First-principles data

Sc2InN (No. 12)
functional: HSE06
computed band gap Eg: 0.00 eV

ScZrRh2 (No. 225)
functional: TM
computed band gap Eg: 0.00 eV

RhRu (Pm-3m)
functional: HSE06
computed band gap Eg: 0.00 eV

hexagonal FeGe, -2.4% uniaxial strain along [1-100]
functional: PBEsol+DMFT
computed band gap Eg: 0.00 eV
measured: unstrained FeGe (hexagonal kagome (CoSn type), P6/mmm): band gap 0 eV (metallic, no gap)

SiC (No. 24), at 10 GPa
functional: PBEsol
computed band gap Eg: 0.00 eV
measured: SiC (hexagonal, P63mc) at ambient pressure: band gap 2.86 eV (single crystal, 300 K, indirect, optical absorption)

KRbIn2As2O (No. 8)
functional: HSE06
computed band gap Eg: 1.46 eV

K2CaSn2S4 (C2/m), +3.6% biaxial strain in the (100) plane, other dimensions held
functional: HSE06
computed band gap Eg: 1.59 eV

Cs2PbF6 (No. 164), at 3 GPa
functional: HSE06
computed band gap Eg: 5.93 eV

WC-type MoP, +0.75% shear strain between [11-20] and [1-100]
functional: HSE06
computed band gap Eg: 0.00 eV
measured: unstrained MoP (P-6m2): band gap 0 eV (a metal, no gap)

LiYS2 (No. 164)
functional: SCAN0
computed band gap Eg: 3.90 eV

ordered Sr0.5Ca0.5O (No. 166)
functional: mTASK
computed band gap Eg: 5.50 eV

LaAsO4 (I41/amd)
functional: HSE03
computed band gap Eg: 5.71 eV

Mg3HgS3Te (No. 25)
functional: evGW0@r2SCAN
computed band gap Eg: 2.08 eV

AlSc2Ga2N5 (No. 166)
functional: GW (G₀W₀@r2SCAN)
computed band gap Eg: 1.83 eV

Ba2CuAgCd2S5 (No. 8)
functional: HISS
computed band gap Eg: 2.57 eV

K2NaBi (No. 216), on the lattice of K2NaSb
functional: LDA
computed band gap Eg: 0.41 eV